| Crystal | Space group | System | Theory | Remark | Result |
|---|---|---|---|---|---|
| NaCa3GeSe3 | No. 217 | - | r2SCAN | - | bulk modulus 40 GPa |
| TaSe3 | P21/m | (10-1) surface | r2SCAN | - | adsorption energy of H by r2SCAN 0.47 eV |
| CaLaAlSiN4 | P21 | - | an estimate of Ce³⁺'s light (r²SCAN+U ΔSCF and a learned potential's force constants, scaled to measurement) | - | estimated energy of Ce³⁺'s 5d-4f emission 2.20 eV |
| Sr3Ga3Ge2NbO14 | No. 150 | - | PBEsol | - | volume 13.4 Å³ per atom |
| Li2SbAsO6 | R3 | - | r²SCAN+rVV10 | - | magnetic moment 0.00 μB per atom |
| Sr2Ca2GeTe2 | No. 43 | (110)-oriented surface | r²SCAN+rVV10 | perhaps lowered by a distortion | surface energy 0.65 J/m² |
| Sc3B5Sb | No. 187 | - | r2SCAN | - | volume 12.9 Å³ per atom |
| Y2OsPtAl2 | No. 26 | (011)-oriented surface | r2SCAN | - | adsorption energy of N by r2SCAN -1.48 eV |
| Ca5CuO6 | No. 12 | (131)-oriented surface | r²SCAN+U+rVV10 | - | surface energy 0.85 J/m² |
| TiNbSnB3 | P-6m2 | - | r2SCAN | - | bulk modulus 171 GPa |
| Mn6Ni16Si7 G-phase | - | - | r2SCAN | - | largest atomic moment 3.91 μB; magnetisation 0.00 T; size of the spin polarisation at Fermi level 0.00 %; lead of parallel spins over the best other order -36 meV per magnetic atom |
| LaZrN2 | R-3m | - | r2SCAN | - | volume 14.6 Å³ per atom |
| Ni6IrAl6Si2 | No. 166 | - | r2SCAN | - | volume 12.4 Å³ per atom |
| AcIrSe3 | No. 62 | - | HSE06 | - | theoretical band gap 1.19 eV |
| Mo4NiGe3 | No. 140 | (110)-oriented surface, no spin | r2SCAN | - | work function 4.70 eV |
| Ca2Y2Se5 | No. 164 | - | r²SCAN+rVV10 | - | density 4.43 g/cm³; energy above competing phases 45 meV/atom; cohesive energy 5.17 eV/atom |
| platinum manganese | No. 123 | - | r2SCAN | - | density 14.13 g/cm³; cohesive energy 5.21 eV/atom; states at Fermi level 0.088 per eV per atom |
| Sn5Ge3O12 | R-3 | - | evGW0 | - | theoretical band gap 4.43 eV |
| Ca12Hf5GeO24 | P2/m | (131) surface | r2SCAN | - | surface energy 1.11 J/m² |
| Ga(NH2)F2 | No. 19 | - | vdW-DF3-opt2 | - | theoretical band gap 3.99 eV |
| Sc2SbSe | No. 55 | - | r2SCAN | - | formation energy -1.51 eV per atom |
| SrGa4O7 | No. 15 | - | HSE06 | - | theoretical band gap 4.35 eV |
| Pt8Cu7In3 | No. 65 | (331)-oriented surface | r²SCAN+rVV10 | - | work function 5.00 eV |
| MoSeCl | F-43m | - | r²SCAN+rVV10 | - | magnetic moment 0.00 μB per atom |